Dy2Sn2O7 (Fd-3m): theory against experiment

Formation energy
- calculated, DFT (r2SCAN): -2.868 eV/atom
- calculated, hybrid DFT (HSE06): -2.671 eV/atom
- calculated, r2SCAN0: -2.881 eV/atom
- experiment: -3072 kJ/mol, or -2.894 eV/atom (formation enthalpy, drop solution calorimetry with the oxides' enthalpies)